First-principles data

1. LaLuAl₂O₆ (I4̄2m), -1% uniaxial strain parallel to [110]: r2SCAN+rVV10 calculated band gap 4.29 eV
2. RuSbAs (Pmn2₁), -1% biaxial strain parallel to (010): DFT (PBE) (remark: doubtful: the gap is so narrow that the bands may be crossed or inverted) calculated band gap 0.10 eV
3. hexagonal LiI: PET-OMat-S (machine-learned potential) volume 33.4 Å³/atom [experiment: LiI (Fm-3m): volume = 27.00 Å³/atom (diffraction)]
4. YIn₄N₅ (I4/m), -0.75% biaxial strain parallel to (001): DFT (LDA) calculated band gap 0.61 eV
5. W₂MoGeSi₅ (Fmm2), +2.4% biaxial strain parallel to (001): DFT (LDA) (remark: doubtful) density of states within about 0.2 eV of the Fermi level 0.095 states/eV per atom
6. corundum V₂O₃ (R3̄c), -2.4% uniaxial strain parallel to [0001]: DFT (PBEsol) volume 9.3 Å³/atom [experiment: unstrained V2O3 (R-3c): volume = 9.88 Å³/atom (diffraction)]
7. LaRh2InPb (I4mm): MACE-MPA-0 (machine-learned potential) elastic constant C44 11.44 GPa, Poisson's ratio (Hill average) 0.425, longitudinal speed of sound in a polycrystal 3.205 km/s, transverse speed of sound in a polycrystal 1.159 km/s, elastic Debye temperature 136.6 K
8. LiGaAsCl (I2₁2₁2₁): hybrid DFT (HSE06) calculated band gap 1.91 eV
9. RhCu₂ (P3̄m1): DFT (PBEsol) formation energy 0.05 eV/atom
10. ordered Zr₀.₅Ti₀.₅Si (Pmn2₁), -2% biaxial strain parallel to (010): PET-OMat-S (machine-learned potential) volume 16.0 Å³/atom
11. W₂MoO₉ (Cmmm), -1.5% biaxial strain parallel to (001): DFT (PBEsol) longest distance from W to its first shell of neighbours 1.905 Å, strain normal to the (001) plane 0.175 %
12. CdCrSe₂ (R3m), +1% uniaxial strain parallel to [112̄0]: DFT (PBEsol) magnetic moment 1.00 μB/atom